Crystal & System & Method & Volume [A^3/atom] & lab value \\
\hline
rock-salt cadmium oxide & ε_biax = -2% in the (001) plane & PET-OMat-S (machine-learned potential) & 13 & unstrained CdO (Fm-3m): volume 12.95 Å³/atom (diffraction) \\